| formula | symmetry | case | observed | theory | remark | average volume per atom [A^3/atom] |
|---|---|---|---|---|---|---|
| Cd2SSe | P3m1 | - | - | DFT-PBEsol | - | 26.5 |
| Al3BN6Sc2 | R3 | - | - | DFT (r2SCAN) | - | 10.7 |
| O6PtSnSr2 | Fm-3m | - | - | PET-OMAD-S (machine-learned potential) | - | 12.8 |
| Ag3F7Hf | Cm | - | - | DFT-PBEsol | - | 14.3 |
| tetragonal CrB | I41/amd | - | CrB (Cmcm): volume = 8.55 Å³/atom (diffraction) | DFT (r2SCAN) | - | 8.2 |
| ilmenite-type LiNbO3 | R-3 | +0.75% uniaxial strain along [1-100] | unstrained LiNbO3 (R-3): volume = 11.26 Å³/atom (diffraction) | hybrid DFT (HSE06) | - | 11.2 |
| Ag3Cd | Pm-3m | - | - | DFT (LDA) | - | 16.6 |
| InTi | P4/mmm | - | - | PET-OMat-S (machine-learned potential) | - | 19.5 |
| Co3Ni | R-3m | (0001)-plane biaxial strain: +1.5% | - | MEAM (force field) | - | 11.2 |
| Co3CuTaV | R3m | - | - | DFT-PBEsol | - | 11.9 |
| L10 FePt | P4/mmm | (001)-plane biaxial strain: -0.8% | unstrained FePt (P4/mmm): volume = 13.80 Å³/atom (diffraction) | MEAM (force field) | not the ground state | 13.3 |
| In4GeS3 | I4/mmm | - | - | DFT-PBEsol | - | 21.6 |
| Ir3NiSi2 | P-4m2 | - | - | MACE-MPA-0 (machine-learned potential) | - | 14.5 |
| Co2Sb2Zr | P-3m1 | pressurized to 6 GPa | - | AM05 | - | 17.0 |
| B4CCl6O | R3m | pressurized to 2 GPa | B4CCl6O (R3m) at ambient pressure: volume = 22.69 Å³/atom (292 K, diffraction) | HSE06+D3 | - | 19.4 |
| Mo2N2RuV | Amm2 | - | - | hybrid DFT (HSE06) | - | 11.4 |
| Br3KYb | Pm-3m | - | - | r²SCAN+SOC | - | 35.1 |
| MnAl2TiO6 | R3 | - | - | hybrid DFT (HSE06) | not the ground state | 9.5 |
| Co3Mo2Si4 | Imm2 | (001)-plane biaxial strain: +2.4% | - | DFT (r2SCAN) | - | 13.9 |
| Al5BaNiPd | Imm2 | - | - | BEEF-vdW | - | 19.3 |
| Be3HgTe7Zn3 | R3m | - | - | DFT (r2SCAN) | - | 26.9 |
| MnTa5 | Cmmm | (001)-plane biaxial strain: -4.5% | - | DFT-PBEsol | - | 15.8 |
| Au4Ge3SiY4 | Cm | - | - | DFT-PBEsol | - | 20.1 |
| Mg4Hg3S6Se | R3m | - | - | DFT (LDA) | - | 23.6 |
| C2N4O4S3 | C2/c | (001)-plane biaxial strain: -2% | unstrained C2N4O4S3 (C2/c): volume = 15.61 Å³/atom (293 K, diffraction) | r²SCAN+rVV10 | - | 14.2 |
| Ba2NiO4 | Fd-3m | - | - | DFT-PBEsol | - | 17.4 |
| FeMgSc2 | P4/mmm | (001)-plane biaxial strain: +1% | - | revTPSS | - | 19.1 |
| C2F6Hg2O6S2 | P-1 | at 1.5 GPa | C2F6Hg2O6S2 (P-1) at ambient pressure: volume = 15.53 Å³/atom (diffraction) | r²SCAN+D3(BJ) | - | 13.3 |
| Cd4MgS4Te | R3m | -1.2% axial strain in the [0001] direction | - | hybrid DFT (HSE06) | - | 26.5 |
| GaMg3Sn4 | Pmmm | (001)-plane biaxial strain: -1% | - | DFT (r2SCAN) | - | 23.0 |
| CoCu4W | F-43m | - | - | MACE-MPA-0 (machine-learned potential) | - | 11.9 |
| Ag2BeSe4Sn | I-4 | - | - | DFT (r2SCAN) | - | 24.5 |